Computed values

Task: estimate the r²SCAN+U with independent particles and HSE06's gap, where absorption reaches 1 per μm result for zincblende CoO (gap: HSE06, wavelength: 589, thickness: 500) (remark: by direct transitions alone, 0.92 eV above the indirect gap).
Answer: photon energy at which the absorption coefficient reaches 1 μm⁻¹ 3.28 eV

Q: What does spin-polarised G₀W₀@r²SCAN give for elpasolite-type (NH4)2NaCrF6 (start: r²SCAN)?
A: The E(lowest empty d) − E_CBM (G0W0, r2SCAN starting point) is 0.00 eV.

Q: What does GGA-PBE give for Li4I3Br [I-42m]?
A: The formation enthalpy is -1.32 eV atom⁻¹.

Q: What does r2SCAN meta-GGA give for NbVC2 [No. 141]?
A: The maximum local moment m_max is 0.69 Bohr magnetons, the magnetisation μ_0M is 0.00 T, the magnitude of the spin polarization at the Fermi level is 0.0 % and the energy of the lowest non-ferromagnetic order relative to the ferromagnetic state is -32 meV per magnetic atom.

Measurements on La4O4Se3 (Amm2) find a band gap of 1.89 eV (diffuse reflectance).
Task: estimate the r²SCAN+D4 result for La4O4Se3 [C2/m].
Answer: calculated bandgap 1.54 eV

Task: estimate the r2SCAN meta-GGA result for BaAlBO4 [No. 159].
Answer: crystallographic density D_x 4.47 g cm⁻³, decomposition energy (negative if stable) 27 meV/atom and cohesive energy per atom 6.40 eV atom⁻¹

Q: What does HSE06 hybrid DFT give for Rb2FeF4 [No. 139]?
A: The calculated bandgap is 3.52 eV.

Q: What does r²SCAN+rVV10 give for Cs2TiCl4F2 [No. 12]?
A: The crystallographic density D_x is 3.32 g cm⁻³, the decomposition energy (negative if stable) is 22 meV/atom and the cohesive energy per atom is 4.17 eV atom⁻¹.

Task: estimate the r2SCAN meta-GGA result for Sc4(SO3)(SO4)5 [P1].
Answer: magnetization M 0.00 Bohr magnetons per atom

Task: estimate the a test of r²SCAN+U's magnetic order (no splitting calculated) result for Li2MnCl4 [No. 74].
Answer: mean AM spin splitting at the HSE06 level 0.000 eV

Task: estimate the GGA-PBE result for ErRu2Ge2 [No. 139].
Answer: cell volume per atom 17.8 Å3/atom

Task: estimate the r²SCAN with independent particles and HSE06's gap, at long wavelengths result for KMgSb [P4/nmm] (gap: HSE06, wavelength: 589, thickness: 500).
Answer: n(0) (IPA) 2.68 and Δn(ω→0) in the IPA 0.083